## Ag7TaO6 (R3)
optB88-vdW results
atomic volume: 16.0 A^3/atom

## Ba2Nb2O7 (C2/m)
DFT (PBEsol) results
atomic volume: 20.0 A^3/atom

## TaV3Mo4 (Pmmm)
r2SCAN meta-GGA results
atomic volume: 14.9 A^3/atom

## barium disulfide (I4/mcm), +1.5% biaxial strain in the (001) plane
vdW-DF2 results
atomic volume: 30.2 A^3/atom
lab value: unstrained BaS2 (C2/c): volume 29.04 Å³/atom (diffraction)

## Ta4W4CuRu (Cmmm)
r2SCAN meta-GGA results
atomic volume: 16.2 A^3/atom

## ordered Ba0.5Sr0.5Mg2InGa (Amm2)
DFT (PBEsol) results
atomic volume: 26.2 A^3/atom

## AgGa3As2Se2 (P-4m2), -1.2% biaxial strain in the (110) plane
r2SCAN meta-GGA results
atomic volume: 23.6 A^3/atom

## rock salt zirconium monophosphide
PET-OMAD-S (machine-learned potential) results
atomic volume: 17.9 A^3/atom
lab value: volume 18.30 Å³/atom (diffraction)

## Ba3CaTa2O9 (P-3m1)
MACE-MPA-0+D3(BJ) (machine-learned potential) results
atomic volume: 14.9 A^3/atom

## ordered Hg0.6Zn0.4Se0.2Te0.8 (R3m)
DFT (PBEsol) results
atomic volume: 30.7 A^3/atom

## Ag2GaAlO4 (I-4)
r2SCAN meta-GGA results
atomic volume: 13.1 A^3/atom

## Ca3InO (Pm-3m)
rMS-RPBEl results
atomic volume: 24.3 A^3/atom

## ScAsS3 (R3c)
DFT (PBEsol) results
atomic volume: 22.3 A^3/atom

## Mo2IrSi3 (P4/mmm)
TM results
atomic volume: 13.5 A^3/atom

## Ca2IrInN (P4/mmm)
DFT (PBEsol) results
atomic volume: 19.4 A^3/atom

## OsGaIn (I4mm)
r2SCAN+rVV10 results
atomic volume: 16.2 A^3/atom

## 2H-lead(II) iodide
rev-vdW-DF2 results
atomic volume: 42.3 A^3/atom
lab value: volume 41.79 Å³/atom (diffraction)

## Co2HfV (P4/mmm)
rev-vdW-DF2 results
atomic volume: 13.7 A^3/atom

## CsK2TlF4 (Cm)
r2SCAN-L results
atomic volume: 22.1 A^3/atom

## Ga4N3As (P3m1), +3% uniaxial strain along [1-100]
PET-MAD-S 1.6 (machine-learned potential) results
atomic volume: 13.9 A^3/atom

## delafossite silver aluminum oxide (R-3m), +1% biaxial strain in the (0001) plane
r2SCAN meta-GGA results
atomic volume: 11.2 A^3/atom
lab value: unstrained AgAlO2 (P63/mmc): volume 11.09 Å³/atom (diffraction)

## ordered Cs0.2K0.4Rb0.4F (C2/m)
r2SCAN meta-GGA results
atomic volume: 21.9 A^3/atom

## bismuth niobate (C2/c), -1% biaxial strain in the (001) plane
DFT (PBEsol) results
atomic volume: 12.9 A^3/atom
lab value: unstrained BiNbO4 (P-1): volume 13.55 Å³/atom (diffraction)

## BaTa2O6 (P4/mmm)
DFT (PBEsol) results
atomic volume: 14.0 A^3/atom